First-principles data

compound & space group & case & method & remark & result & lab value \\
\hline
aqueous conversion of [Hg(CH3N5)(OH)(H2O)2]⁺ (distorted seesaw, singlet, ligand bound by 1 ring N, protonated at ring N) to [Hg(CH3N5)(OH)]⁺ (linear, singlet, ligand bound by 1 ring N, protonated at ring N) & - & balanced by liquid water; ligand, in any protonation state: 5-aminotetrazolate & r²SCAN-D4/SMD//B3LYP-D4 with no outer waters & not checked against measurements & standard Gibbs energy difference (products − reactants) at 25 °C -2.7 kJ mol⁻¹ & - \\
the reaction CHC(CH)O* → CHCO* + CH* on Ru(10-15) & - & - & rev-vdW-DF2 & this method missed its lab check & energy barrier for the surface reaction from the adsorbed initial state 0.91 eV & - \\
wurtzite GaN with Gd on 4.17% of the cation sites & - & stress-free, one quasi-random Ga46Gd2N48 cell & r2SCAN & not checked against measurements & electromechanical coupling factor kt² 1.8 % & - \\
reduced-density amorphous InGaZnO4 (ρ = 5.24 g cm⁻³) & - & O atom (bonded to 3 In and 1 Ga; 3.31 Å from the defect) at interstitial H (charge +1; as a hydroxyl; nearest metals In at 2.4 Å, In at 2.6 Å, Ga at 2.9 Å, Ga at 3.0 Å and Zn at 3.2 Å) & r2SCAN & such values missed their lab check; a learned potential made the glass; the sign means little, as η is near 1 & C_Q(¹⁷O) 2.71 MHz; electric-field-gradient (EFG) asymmetry η 0.92 & - \\
wurtzite-type AlN with scandium substituted on 12.5% of the cation sites & - & zero pressure, one Al42Sc6N48 SQS & r2SCAN & the same calculation in r2SCAN+rVV10 missed its lab check & electromechanical coupling factor kt² 10.0 % & - \\
unsupported 5-cation-layer (111) slab cleaved from ferroelectric o-Hf0.5Zr0.5O2 (Pca21) & - & polarization along the c axis, alternating Hf/Zr layers, NH2⁻ added to the positive side and H⁺ to the negative side, 1 of each per 45 Å² surface cell & r²SCAN+rVV10 & not checked against measurements; sensitive to the arrangement of H; the k-mesh can miss a band edge & ionization potential (IP) on the positive-polarization side 6.10 eV; IP (P⁻ surface) 5.89 eV; χ (P⁺ surface) 2.09 eV; EA (negative polar face) 1.88 eV; computed E_gap (counting any surface states) 4.01 eV & - \\
Ti(N(CH3)2)2(HCl)NCl adsorbed on N/Ti-terminated TiN(100) & - & - & rev-vdW-DF2 & this method missed its lab check & energy of formation from Ti(s), CH4(g), NH3(g), HCl(g) and H2(g) -2.01 eV & - \\
unsupported 5-cation-layer (111) slab cleaved from ferroelectric o-HfO2 (Pca21) & - & P ∥ c, OH⁻(ads) on the P+ face and H⁺(ads) on the P− face, 2 of each per 45 Å² cell & r²SCAN+rVV10 & not checked against measurements & average M–O_3c bond length on the negative polar face 2.15 Å; average partial charge (Bader) of O with cation coordination number 3 at the negative polar surface -1.34 e; average M–O_4c bond length on the negative polar face 2.18 Å; average partial charge (Bader) of O with cation coordination number 4 at the negative polar surface -1.33 e; mean bond length ⟨d⟩ between OH and its 2 cation neighbours on the face with negative bound charge 2.21 Å; mean net charge from Bader analysis of OH with 2 cation neighbours on the polarisation's negative face -0.71 e & - \\
aqueous-phase reaction between HF and Si(NH2)3(OSiH3) forming SiF(NH2)3 and SiH3(OH) & - & in pure water, 1 M undissociated molecules, continuum solvation only & ωB97M-V/SMD//B3LYP-D4 & checked against only a few measurements; the continuum hydrates HF too weakly & ΔG of reaction (25 °C) -39.3 kJ mol⁻¹; electronic reaction energy ΔE -28.2 kJ mol⁻¹ & - \\
amorphous In-Ga-Zn-O (In:Ga:Zn = 1:3:6) & - & Ga atom (bonded to 4 O; 3.61 Å from the defect) at interstitial H (charge -1; as H on metal; nearest metals Zn at 1.6 Å, Zn at 1.7 Å, Zn at 2.7 Å, Zn at 3.0 Å and Zn at 3.0 Å) & r2SCAN & such values missed their lab check; a learned potential made the glass; usually not the lowest form at this charge & ⁷¹Ga quadrupolar coupling constant C_Q -18.6 MHz; electric-field-gradient (EFG) asymmetry η 0.59 & - \\
atomic H coadsorbed with 12.5 preadsorbed CO per nm² on Mo(110) & - & in-plane cell area 1.12 nm² & optB88-vdW//rev-vdW-DF2 & the same calculation in rev-vdW-DF2 missed its lab check on clean surfaces & formation energy w.r.t. H2 gas -0.10 eV; E_ads − E_ads(clean surface), positive if weaker 0.57 eV & - \\
α-cristobalite SiO2(101) with 2.4 OSiMe3 and 2.4 OH per nm² & - & reaction O-H* + HfCl4 → O-HfCl3* + HCl (first ligand exchange), A = 1.63 nm² per surface cell & transition-state theory on RPBE//r²SCAN+rVV10 & r2SCAN+rVV10 missed its lab check on barriers; the products lie above the transition state & log10 r (r in s⁻¹ per free site), from the gas phase at 1 Torr and 100 °C -26.3; log10 r (r in s⁻¹ per free site), from the gas phase at 1 Torr and 200 °C -20.7; log10 r (r in s⁻¹ per free site), from the gas phase at 1 Torr and 300 °C -17.0; log10 r (r in s⁻¹ per free site), from the gas phase at 1 Torr and 400 °C -14.4 & - \\
(In, Mo) co-doped anatase TiO2 (2 In_Ti + 1 Mo_Ti in 8 f.u.) & - & most stable of the configurations tested, unstressed, P1 space group, axes in the ideal anatase setting with a ≤ b & LDA & not checked against measurements; includes local shifts around the defects & average polar displacement of Ti along a 0.011 Å; average polar displacement of Ti along b 0.013 Å; mean Ti polar displacement along the c axis 0.012 Å & - \\
clean (110) surface of GaAs & - & reaction Mg(C5H5)2(g) → MgC5H5* + C5H5* (dissociative adsorption; MgC5H5 goes to the Ga atom and C5H5 to the As atom) at two top atoms that surface each other across a trough (bare Ga and bare As), A = 1.35 nm² per surface cell & transition-state theory on rev-vdW-DF2//r²SCAN+rVV10 & r2SCAN+rVV10 missed its lab check on barriers; a lower path may exist & decadic logarithm of the kinetic constant in 1/s for an intermediate crossing the barrier at 400 °C -2.0; decadic logarithm of the kinetic constant in 1/s for an intermediate crossing the barrier at 550 °C 0.8; decadic logarithm of the kinetic constant in 1/s for an intermediate crossing the barrier at 700 °C 2.8 & - \\
anatase TiO2 with 2 P for Ti and 2 N for O in 8 formula units & - & lowest arrangement found, stress-free, space group P21, the ideal anatase cell's axes a ≤ b & PBEsol on r²SCAN+rVV10 geometries & not checked against measurements & average a-axis dynamical effective charge of titanium 6.13 e; mean Born effective charge Z*bb of Ti 6.13 e; avg. Ti Born effective charge (BEC, cc component) 4.64 e; average a-axis dynamical effective charge of phosphorus 3.99 e; mean Born effective charge Z*bb of P 3.99 e; avg. P Born effective charge (BEC, cc component) 4.46 e & - \\
reaction Al(CH3CH(CH2)CH3)I* → AlI* + CH3CH(CH2)CH3* on Al-terminated θ-CuAl2(001) & - & - & optB88-vdW//rev-vdW-DF2 & the same calculation in rev-vdW-DF2 missed its lab check & energy barrier for the surface reaction from the adsorbed initial state 0.60 eV & - \\
amorphous In-Ga-Zn-O (In:Ga:Zn = 3:1:1) & - & 42 In atoms, pristine, quenched model 3 & LAK on r²SCAN geometries & such values missed their lab check, which had only other elements; a learned potential made the glass & mean absolute ¹¹⁵In quadrupolar coupling constant C_Q over all sites 193 MHz; ⟨abs(C_Q)⟩ of ¹¹⁵In over the 18 sites with 5 In–O bonds each 211 MHz; ⟨abs(C_Q)⟩ of ¹¹⁵In over the 23 sites with 6 In–O bonds each 179 MHz & - \\
Si & Fd-3m, No. 227 & ordered Ge-for-Si substitution (1 per 8 Si sites), neutral Si7Ge supercell, space group P-43m, uniaxial tension along [111], all other stress components relaxed & r2SCAN & - & separation of the neighboring silicon atoms pulled apart most under tensile loading to 0% strain 2.359 Å; separation of the neighboring silicon atoms pulled apart most under tensile loading to 1% strain 2.374 Å; separation of the neighboring silicon atoms pulled apart most under tensile loading to 2.5% strain 2.397 Å; separation of the neighboring silicon atoms pulled apart most under tensile loading to 5% strain 2.441 Å; separation of the neighboring silicon atoms pulled apart most under tensile loading to 7.5% strain 2.490 Å; separation of the neighboring silicon atoms pulled apart most under tensile loading to 10% strain 2.545 Å & - \\
a free-standing (101) film of 8 cation layers cut from polar orthorhombic (Pca21) ZrO2 & - & polar axis c, with 3 HCl taken up on each face per 37 Å² cell & LDA on r²SCAN+rVV10 geometries & not checked against measurements; it may have no barrier to the lower form; sensitive to the arrangement of H; only metastable & ΔE_vac (P+ surface minus P− surface) -0.34 eV & - \\
Heusler ScPd2Sn & Fm-3m, No. 225 & - & RPBE & - & a 6.650 Å & a = 6.502 Å (polycrystal, powder X-ray diffraction) \\
the gas-phase ion-pair formation e⁻ + GeMe3(CH2tBu) → GeMe3⁻ + CH2tBu⁺ (rearranged) + e⁻ & - & - & B2GP-PLYP-D3(BJ)//ωB97X-D3(BJ) & not checked against measurements & thermodynamic threshold energy at 0 K 8.60 eV & - \\
D022 HfGa3 & - & - & r²SCAN + SOC & not checked against measurements & electron-phonon coupling parameter 0.298; electron–phonon transport coupling parameter λtr for current along a 0.320; c-axis transport electron–phonon coupling constant 0.292; Allen-Dynes logarithmic average phonon frequency 14.3 meV & - \\
(21-30) 180° domain wall in wurtzite Al0.667Sc0.333N & - & IDB*-type boundary kinked every 2½ cells, advancing by displacement of its kinks, a single 216-site random arrangement & HSE06 on r²SCAN+rVV10 geometries & not checked against measurements & domain wall energy 203 mJ/m² & - \\
amorphous In-Ga-Zn-O (In:Ga:Zn = 10:1:1) & - & In atom (bonded to 5 O; to 6 O without the defect; 2.59 Å from the defect) at interstitial H (charge +1; as a hydroxyl; nearest metals In at 2.6 Å, In at 2.6 Å, In at 3.0 Å, In at 3.1 Å and In at 3.2 Å) & r2SCAN & not checked against measurements; a learned potential made the glass; includes a lasting rearrangement of the glass; without the cell's charged background, about 0.2 eV higher per unit of positive charge; with the core hole its sign may differ & initial-state In 1s core-level binding energy shift relative to the In average in the defect-free film -0.02 eV; initial-state chemical shift of the In 1s XPS binding energy from the same atom's defect-free value -0.04 eV & - \\
gaseous Ir(thd)(CO)2 & - & name: dicarbonyl(2,2,6,6-tetramethyl-3,5-heptanedionato)iridium & PBE0-D3(BJ)//ωB97X-D3(BJ) & not checked against measurements & vertical ionization energy 8.07 eV; AIE 7.91 eV; electron affinity at the fixed neutral geometry 0.40 eV; adiabatic electron affinity (AEA) 0.75 eV; anion VDE 1.03 eV & - \\
β-Ga2O3 & C2/m, No. 12 & Ga-site Al neighboring an O interstitial, ground-state configuration in each charge state & HSE06 & not checked against measurements & lowest eigenvalue of the elastic dipole tensor in charge state 0 (positive for lattice expansion) 0.9 eV; P2 (q = 0), elastic dipole tensor eigenvalue with P1 ≤ P2 ≤ P3 (positive for expansion) 5.4 eV; highest principal component of the elastic dipole tensor, P_max (charge state 0, positive for expansion of the host) 11.5 eV & - \\
thermal ALD of iridium on the Ir(211) surface by sequential pulsing of (methylcyclopentadienyl)(1,5-cyclooctadiene)iridium(I) and H2O & - & doses: 10 Pa for 2 s then 100 Pa for 10 s, with 5 s purges, cod: 1,5-cyclooctadiene & a mean-field microkinetic model on rev-vdW-DF2 (worse than guessing on published processes) & this model missed its lab check; every site acts as a step edge in the model; the precursor already loosens a ligand as it lands; the model has no sink for the precursor's carbon, so any that stays limits growth; rests on which adsorbates are assumed to crowd each other; the precursor may go on decomposing, so the real window may end far lower; the film may be impure; near this end, the cycles swing, perhaps falsely, and their mean is taken & lower bound of the atomic layer deposition temperature window, scanned over 50–400 °C 350 °C & - \\
amorphous In-Ga-Zn-O (In:Ga:Zn = 1:1:2) & - & Ga atom (bonded to 4 O at 1.84 to 1.89 Å), pristine, quenched model 5 & r²SCAN with semicore states & such values missed their lab check; a learned potential made the glass & ⁷¹Ga quadrupolar coupling constant C_Q -9.1 MHz & - \\
gaseous PhNHMe & - & name: N-methylaniline & r²SCAN-D4//ωB97X-D3(BJ) & - & AIE 7.16 eV & - \\
gas-phase dissociative electron attachment e⁻ + GaMe(OEt) → Ga(OEt) + CH3⁻ & - & - & PBE0-D3(BJ)//ωB97X-D3(BJ) & not checked against measurements & thermodynamic threshold energy at 0 K 1.02 eV & - \\
bare Si0.5Ge0.5(100), with buckled dimers (p(2×2)) & - & C atom (bonded to 3 H and O) of intact adsorbed MeOH, coverage 0.82 per nm² & r²SCAN ΔSCF on r²SCAN+rVV10 geometries & not checked against measurements; one random arrangement of the alloy; less sure, as electrons probably drifted into a level that the hole pulls down & C 1s binding energy shift relative to C bonded to 3 H and O in gas-phase methanol -0.42 eV; final-state (screening) part of the C 1s shift (relative to C bonded to 3 H and O in gaseous MeOH) -2.45 eV & - \\
gas-phase reaction SiH3N(CH3)2 + HI → SiH3I + HN(CH3)2 & - & - & transition-state theory with Eckart tunneling on r²SCAN-D4//ωB97X-D3(BJ) & the same calculation in ωB97M-V missed its lab check on rates; overstated, as the saddle lies below the reactants & log10 rate constant (cm3 molecule-1 s-1, 100 °C, high-P limit) -11.0; log10 rate constant (cm3 molecule-1 s-1, 200 °C, high-P limit) -11.6; log10 rate constant (cm3 molecule-1 s-1, 300 °C, high-P limit) -12.0; log10 rate constant (cm3 molecule-1 s-1, 400 °C, high-P limit) -12.3 & - \\